Computed values

compound & space group & system & theory & remark & result & lab value \\
\hline
Cd3SSeTe & P3m1 & - & r²SCAN & - & isotropic shear modulus μ (Hill approximation) 15.16 GPa; aggregate Young's modulus Y (VRH) 41.22 GPa; elastic stiffness coefficient c11 70.44 GPa; elastic stiffness coefficient c12 40.74 GPa; elastic stiffness coefficient c13 34.27 GPa & - \\
Pb2Cd2Se2TeS & P4/mmm, tetragonal & - & GGA-PBE & - & ΔE_f -0.40 eV/atom & - \\
BaO & P4/nmm & - & LDA (VWN) & - & electron effective mass m* 0.75 mₑ & BaO (phase not stated): electron mass 0.86 m_e (500 to 700 K, polaron, Hall mobility) \\
CaLa4CdSe8 & I-4, tetragonal & - & GGA-PBE & - & a-axis length 8.974 angstrom; unit-cell edge length c 9.256 angstrom; ρ_calc 5.970 g/cc; mean nearest-neighbour (NN) spacing 2.946 angstrom & - \\
TiCrN2 & P2/m, monoclinic & - & GGA-PBEsol & - & mean atomic volume 8.9 Å3/atom & - \\
Hf2WC3 & I4/mmm & - & GGA-PBEsol & - & ΔE_f -0.62 eV/atom & - \\
Ga5AlP4As2 & Cm, monoclinic & -4.5% biaxial strain parallel to (100), zero out-of-plane strain & r²SCAN & - & calculated E_g 1.36 eV & - \\
ordered Sn0.0625Ge0.1875Si0.75 & R3m, rhombohedral & - & GGA-PBEsol & - & ΔE_f 0.05 eV/atom & - \\
GeSi7 & Pm & +2.4% uniaxial strain along [001], other dimensions held & PET-MAD-S 1.6 (machine-learned potential) & - & energy difference ΔE with respect to the unstrained lattice 5.879 meV atom⁻¹; uniaxial stress (tension positive) 3.749 GPa & - \\
V2ZnAl & P4/mmm & - & GGA-PBEsol & - & ρ_calc 5.987 g/cc; mean nearest-neighbour (NN) spacing 2.585 angstrom; a-axis length 2.585 angstrom; unit-cell edge length c 8.064 angstrom; mean distance between the vanadium site and the 12 closest atoms 2.676 angstrom & - \\
In3GaSe2S2 & P3m1, trigonal & -3.6% (0001) biaxial strain & PBE+D3(BJ) & - & mean atomic volume 25.1 Å3/atom & - \\
Cu3TeS3Cl & R3m, rhombohedral & - & GGA-PBE & without LO-TO splitting & highest optical phonon frequency at Γ 334 cm-1 & highest zone-centre phonon 359 cm⁻¹ (powder, Raman) \\
CaMg2Bi2 & P-3m1, trigonal & - & PBE+D3(BJ) & - & mean atomic volume 29.6 Å3/atom & volume 29.57 Å³/atom (173 K, diffraction) \\
titanium aluminide & P-6m2, hexagonal & - & GGA-PBEsol & - & a-axis length 2.848 angstrom; unit-cell edge length c 4.621 angstrom; ρ_calc 3.829 g/cc; mean nearest-neighbour (NN) spacing 2.836 angstrom & TiAl (P4/mmm): density 3.91 g/cm³ \\
HfZrS2Se2 & - & sheet, +1% biaxial strain in its plane & GGA-PBEsol & - & energy difference ΔE with respect to the unstrained lattice 1.862 meV atom⁻¹; average in-plane stress σ_2D (+ tensile, − compressive) 0.857 N/m & - \\
platinum silicide & P2_13, cubic & - & GGA-PBE & - & mean atomic volume 15.3 Å3/atom & PtSi (Pnma): volume 14.79 Å³/atom (diffraction) \\
Mg2Zn2S3Se & P3m1, trigonal & lattice fixed to that of Cd2Zn2S3Se & PBEsol0 & - & calculated direct band gap 3.396 eV & - \\
HfTi2SiO8 & Pmmm & at 2.5 GPa & GGA-PBE & - & mean atomic volume 10.5 Å3/atom & - \\
Ta3AlC2 & P6_3/mmc, hexagonal & -2% (0001) biaxial strain & GGA-PBE & - & perpendicular strain ε_⊥ along the (0001) normal 1.285 % & - \\
TiMo & Cmmm, orthorhombic & P = 12 GPa & revTPSS & - & electronic DOS g(E_F) 1.078 states/eV per atom; average Fermi velocity 4.784 10⁵ m/s & - \\
Al4NAsSb2 & R3m, rhombohedral & - & rev-vdW-DF2 & - & DOS near E_F (about ±0.2 eV) 0.166 states/eV per atom & - \\
cobalt & Fm-3m, cubic & - & GGA-PBE & - & Debye temperature from elastic constants 504.4 K & Debye temperature 410 K (cubic) \\
paraelectric SbSI & Pnma & -1.2% uniaxial strain along [010] & rev-vdW-DF2 & - & electron effective mass m* 0.33 mₑ & - \\
WMoSe2Te2 & P-6m2, hexagonal & +1% [11-20] uniaxial strain & rev-vdW-DF2 & - & mean atomic volume 23.0 Å3/atom & - \\